rhombohedral AlLaPt2 (space group R-3m, rhombohedral) | r2SCAN+SOC | formation energy per atom -1.2 eV atom⁻¹
triclinic O8V2Zn3 (space group P-1, triclinic) | DFT (r2SCAN) | volume 12 A^3/atom
Ca2PtAuP2 (space group P-6m2), +4.5% biaxial strain in the (001) plane | DFT (r2SCAN) | N(E) within ~0.2 eV of E_F 0.219 states/eV per atom | ΔE vs. the undeformed cell 30.15 meV/atom | average in-plane stress (tensile positive) 5.268 GPa
Ti4TaV3Mn2 (space group Amm2), +3% uniaxial strain along [100], other dimensions held | r2SCAN+SOC | N(E) within ~0.2 eV of E_F 1.243 states/eV per atom | ΔE vs. the undeformed cell 9.653 meV/atom | uniaxial stress (+ tensile, − compressive) 6.850 GPa
AlB2-type B2Zr, ε_biax = -0.5% in the (10-10) plane | DFT (LDA) | volume 10 A^3/atom; vs experiment: unstrained B2Zr (P6/mmm): volume 10.18 Å³/atom (diffraction)
perovskite AlCTi3, under uniaxial strain of +2.25% in the [110] direction, other dimensions fixed | DFT (r2SCAN) | average nearest-neighbor distance 2.266 Å | minimum distance from C to its nearest neighbors 2.084 Å | longest C bond length in the first coordination shell 2.107 Å
monoclinic P5Y (space group P21/m, monoclinic), -0.8% [010] uniaxial strain | hybrid DFT (HSE06) | computed band gap 0.7 eV
tetragonal Al3Ru2Ti (space group P4/mmm, tetragonal) | hybrid DFT (HSE06) | formation energy per atom -0.7 eV atom⁻¹
trigonal ordered Cd0.75Hg0.25S0.75Se0.25 (space group P3m1, trigonal) | Stillinger-Weber (force field) | shear modulus (VRH average) 34.10 GPa | modulus of elasticity (Hill average) 86.19 GPa | elastic stiffness c11 108.6 GPa | elastic stiffness c12 38.86 GPa | elastic stiffness c13 34.83 GPa | elastic stiffness c33 113.2 GPa
monoclinic ordered GaP0.25As0.75 (space group Pm, monoclinic), lattice parameters set to Al4PAs3 values | DFT-PBEsol | computed direct gap E_g,dir 0.612 eV; vs experiment: GaP0.25As0.75 (alloy, F-43m): band gap 1.72 eV (film, photoluminescence)
tetragonal Mn2NiSi (space group P4/mmm, tetragonal) | DFT-PBEsol | bulk elastic modulus 195 GPa
tetragonal AgAlZr2 (space group I4/mmm, tetragonal) | HSE12s | N(E) within ~0.2 eV of E_F 0.702 states/eV per atom | average Fermi velocity 4.440 10⁵ m/s
cubic Cu4RhW (space group F-43m, cubic) | hybrid DFT (HSE06) | N(E) within ~0.2 eV of E_F 0.418 states/eV per atom
rhombohedral AlInO3 (space group R-3, rhombohedral) | TM | conduction-band effective mass 0.27 mₑ
In5AsSb4 (space group I-4m2), on the lattice of Ga5AsSb4 | r2SCAN0 | computed direct gap E_g,dir 1.822 eV
TiNbMoAl (space group P4mm), +5.4% shear strain between [001] and [110] | DFT-PBEsol | N(E) within ~0.2 eV of E_F 0.484 states/eV per atom | average Fermi velocity 2.921 10⁵ m/s | ΔE vs. the undeformed cell 11.45 meV/atom | τ 4.204 GPa
cubic RuTiV2 (space group F-43m, cubic) | vdW-DF-C09 | N(E) within ~0.2 eV of E_F 1.116 states/eV per atom | average Fermi velocity 3.843 10⁵ m/s
BaMgTe2 (space group R3m) | DFT-PBEsol | elastic stiffness c13 23.71 GPa | elastic stiffness c33 84.65 GPa | elastic stiffness c44 22.92 GPa | Hill-averaged Poisson ratio 0.285 | speed of sound (longitudinal, polycrystalline) 3.513 km s⁻¹ | polycrystalline shear wave velocity 1.927 km s⁻¹
ZrSn2S2Se4 (space group C2/m) | rVV10 | formation energy per atom -0.7 eV atom⁻¹
Al3P2Bi (space group P-4m2) | hybrid DFT (HSE06) | computed direct gap E_g,dir 0.797 eV | hole effective mass (harmonic mean over directions) 0.300 mₑ
trigonal Ge5Sn (space group P3m1, trigonal), external pressure of 4.5 GPa | DFT-PBEsol | computed band gap 0.0 eV
LaGa2Cu3O6 (space group C2/m) | hybrid DFT (HSE06) | mean bond length at the La site for 6-fold coordination 2.398 Å | mean bond length at the Ga site for 6-fold coordination 2.030 Å
WMoIrCu (space group Pmmm) | DFT-PBEsol | minimum optical phonon frequency ω_min at the Γ point (imaginary modes negative) 120.0 cm^-1
rhombohedral CsSeTeY (space group R3m, rhombohedral) | DFT (r2SCAN) | volume 36 A^3/atom